Simulation summary

With DFT (r2SCAN), we obtain for In3GaP2Sb2 (No. 160) a unit-cell parameter a of 4.327 Å and a lattice parameter c of 42.54 Å.

Calculations on Ga substituting for Sn in Sn2Nb2O7 (C2/m) (25% Ga) with hybrid DFT (HSE06) yield a unit-cell parameter a of 7.961 Å, a unit-cell edge length b of 7.327 Å, a lattice parameter c of 5.347 Å, a mean distance between the dopant and its 4 nearest neighbours of 2.039 Å and a relative change in volume per atom of -2.515 %.

Calculations on Mn-site Au in Mg2MnO3 (No. 71) (sublattice concentration 1/6) with DFT (r2SCAN) yield a unit-cell parameter a of 3.024 Å, a unit-cell edge length b of 4.316 Å, a lattice parameter c of 9.185 Å, a mean distance between the dopant and its 6 nearest neighbours of 2.378 Å and a relative change in volume per atom of 1.621 %.

Calculations on Ga substituting for Ge in Ba2Mg6Ge3 (P31m) (1 in 9) with DFT (r2SCAN) yield a unit-cell parameter a of 8.510 Å, a lattice parameter c of 4.638 Å, a mean distance between the dopant and its 5 nearest neighbours of 2.811 Å and a relative change in volume per atom of 0.521 %.

Calculations on Ti2Se3 (No. 11) with DFT (r2SCAN) yield a unit-cell parameter a of 6.496 Å, a unit-cell edge length b of 3.608 Å and a lattice parameter c of 9.085 Å.

With DFT (r2SCAN), we obtain for Au substituting for Pd in RhPd3As8 (R-3) (1 in 6) a unit-cell parameter a of 8.503 Å, a lattice parameter c of 10.47 Å, a mean distance between the dopant and its 6 nearest neighbours of 2.586 Å and a relative change in volume per atom of 0.854 %.

Experiment gives GdTaO4 (P2/c) a = 5.17 Å (on the paper's own axes). With DFT (PBEsol), we obtain for gadolinium tantalate (No. 13) a unit-cell parameter a of 5.149 Å, a unit-cell edge length b of 5.474 Å and a lattice parameter c of 5.331 Å.

With r2SCAN+D3(BJ), we obtain for Sn3Pt2S10 (No. 12) a unit-cell parameter a of 13.30 Å, a unit-cell edge length b of 3.606 Å and a lattice parameter c of 13.66 Å.

Calculations on S-site Se (site 2 of 2) in Sc3InS6 (No. 146) (sublattice concentration 1/24) with hybrid DFT (HSE06) yield a unit-cell parameter a of 6.503 Å, a lattice parameter c of 17.59 Å, a mean distance between the dopant and its 4 nearest neighbours of 2.674 Å and a relative change in volume per atom of 0.540 %.

Calculations on SrCaAg6 (No. 25) with DFT (r2SCAN) yield a unit-cell parameter a of 4.727 Å, a unit-cell edge length b of 6.564 Å, a lattice parameter c of 5.904 Å, a ρ of 7.023 g/cm3, a ⟨dNN⟩ of 2.929 Å and a mean Ag–neighbor distance (6 nearest neighbors) of 2.861 Å.

With DFT (r2SCAN), we obtain for Fe-site Ni (4-fold site) in Fe3B2 (No. 127) (sublattice concentration 1/24) a unit-cell parameter a of 5.509 Å, a lattice parameter c of 2.901 Å, a mean distance between the dopant and its 4 nearest neighbours of 2.169 Å and a relative change in volume per atom of -0.433 %.

Calculations on Fe substituting for Pd (site 2 of 4) in Y2Pd9Te (P4/mmm) (1 in 36) with DFT (r2SCAN) yield a unit-cell parameter a of 4.071 Å, a lattice parameter c of 12.31 Å, a mean distance between the dopant and its 12 nearest neighbours of 2.880 Å and a relative change in volume per atom of 0.068 %.